Calculated properties

crystal & space group & case & method & remark & result & experiment \\
\hline
L10 AuCu & - & +1.6% uniaxial deformation along [110] & HSEsol & doubtful & mean Fermi velocity 11.46 10⁵ m/s & - \\
WMoSSe2Te & P3m1 & +1% biaxial strain in the (0001) plane & r2SCAN+D3(BJ) & - & strain normal to the (0001) plane -0.427 % & - \\
Ba$_{2}$MnTaO$_{6}$ & I4/mmm, No. 139 & - & PBE+U & - & magnetic moment 0.00 μB per atom & - \\
CsNiO$_{2}$ & Cmcm, No. 63 & spins antiparallel between neighbouring (010) planes & HSE & - & largest spin moment on one atom 0.551 μB & - \\
B2S3 & P3121 & - & GGA-PBEsol & - & bulk modulus 30 GPa & - \\
FeNiF$_{6}$ & R$\bar{3}$, No. 148 & - & GGA-PBEsol & doubtful: the cells may be in different spin or electronic states, so their differences needn't come from the stated change & density of states within about 0.2 eV of the Fermi level 0.233 states/eV per atom; spin polarisation near the Fermi level 70.65 % & - \\
PdPtCu2O4 & P2/m & - & MACE-MPA-0 (machine-learned potential) & - & shear modulus (Hill average) 29.21 GPa; Young's modulus (Hill average) 81.00 GPa; Poisson's ratio (Hill average) 0.387; longitudinal speed of sound in a polycrystal 4.209 km/s; transverse speed of sound in a polycrystal 1.809 km/s; elastic Debye temperature 270.0 K & - \\
CsCrTe$_{2}$ & R3m, No. 160 & under 0.5 GPa & GGA-PBEsol & - & magnetic moment 0.75 μB per atom & - \\
Pd$_{2}$AlSn & P2$_{1}$/c, No. 14 & - & PET-MAD-S 1.6 (machine-learned potential) & - & volume 17.4 Å³ per atom & - \\
D019 MoCo$_{3}$ & - & - & r²SCAN & doubtful & volume 11.4 Å³ per atom & volume 11.69 Å³/atom (diffraction) \\
cubic perovskite SrSiO$_{3}$ & - & (001) biaxial strain, ε = -0.5% & HSE & - & volume 9.7 Å³ per atom & unstrained SrSiO3 (C2/c): volume 14.87 Å³/atom (293 K, diffraction) \\
SrPbSn2O6 & I-42m & +3% biaxial strain in the (100) plane & PET-MAD-S 1.6 (machine-learned potential) & - & energy relative to the unstrained cell 20.45 meV/atom; mean in-plane stress, positive in tension 7.764 GPa & - \\
Mn4CrSi3 & I4/mcm & - & r²SCAN & doubtful & formation energy -0.29 eV per atom & - \\
In$_{3}$BN$_{2}$Sb$_{2}$ & Pm, No. 6 & - & MACE-MPA-0 (machine-learned potential) & doubtful: it includes the strain energy of another functional's geometry & formation energy 0.03 eV per atom & - \\
LaZn$_{2}$ & Imma, No. 74 & (010) in-plane biaxial strain of +1.5%, no out-of-plane cell relaxation & GGA-PBEsol & - & density of states within about 0.2 eV of the Fermi level 0.833 states/eV per atom; energy relative to the unstrained cell 2.012 meV/atom; mean in-plane stress, positive in tension 1.773 GPa & - \\
MgZnLa2Sn2 & Immm & - & r²SCAN & - & bulk modulus 55 GPa & - \\
Ti4PtNiAl6 & Imm2 & +1% biaxial strain in the (001) plane, other dimensions held & r2SCAN+rVV10 & - & density of states within about 0.4 eV of the Fermi level 0.667 states/eV per atom; energy relative to the unstrained cell 3.011 meV/atom; mean in-plane stress, positive in tension 3.060 GPa & - \\
TiNbC & R3m & - & r²SCAN & - & density 6.194 g/cm³; mean distance to the nearest neighbour 2.136 Å; lattice constant a 6.138 Å; lattice constant c 15.07 Å; mean distance from the Nb site to its 3 nearest neighbours 2.184 Å & - \\
GaBi3Se2Te4 & Imm2 & - & r²SCAN & - & formation energy -0.08 eV per atom & - \\
Zr7Te & Fm-3m & - & AM05 & - & density of states within about 0.2 eV of the Fermi level 1.165 states/eV per atom & - \\
NaInAsH & P63mc & - & MACE-MPA-0 (machine-learned potential) & - & formation energy -0.28 eV per atom & - \\
ordered CdSe$_{0.125}$Te$_{0.875}$ & Pmm2, No. 25 & - & GGA-PBEsol & - & lowest optical phonon at the zone centre (negative if imaginary) 27.60 cm⁻¹ & - \\
In$_{4}$Ga$_{2}$AlAs$_{7}$ & C2, No. 5 & - & HSE & - & computed smallest direct gap 0.935 eV & - \\
AlB2-type NbB2 & P6/mmm & - & HSE & - & elastic Debye temperature 883.7 K & Debye temperature 606 K (calorimetric, low temperature, acoustic modes only convention, low-temperature heat capacity) \\
Hf2PdNi3Al2 & P3m1 & -1.5% uniaxial strain along [11-20], other dimensions held & r²SCAN & - & density of states within about 0.2 eV of the Fermi level 0.554 states/eV per atom; energy relative to the unstrained cell 2.874 meV/atom; uniaxial stress, positive in tension -4.157 GPa & - \\
tetragonal SrZrO3 & I4/mcm & - & DD-r2SCANH & - & computed smallest direct gap 6.096 eV & - \\
Co$_{5}$Al$_{7}$ & Amm2, No. 38 & - & HSE & - & computed band gap 0.00 eV & - \\
UOsGa$_{5}$ & P4/mmm, No. 123 & (100) biaxial strain, ε = +3% & GGA-PBEsol & - & volume 18.4 Å³ per atom & - \\
Ta5Pb2C3 & R-3m & - & PET-OMAD-S (machine-learned potential) & - & formation energy -0.35 eV per atom & - \\
Ti$_{3}$S$_{4}$Se$_{2}$ & P3m1, No. 156 & - & HSE06+D3(BJ) & doubtful: it includes the strain energy of another functional's geometry & formation energy -1.28 eV per atom & - \\
AgFe$_{2}$GaTe$_{4}$ & Fmm2, No. 42 & - & HSE & not the ground state & magnetic moment 1.00 μB per atom & - \\
MnZn12 & Im-3 & - & OFR2 & - & magnetic moment 0.23 μB per atom & - \\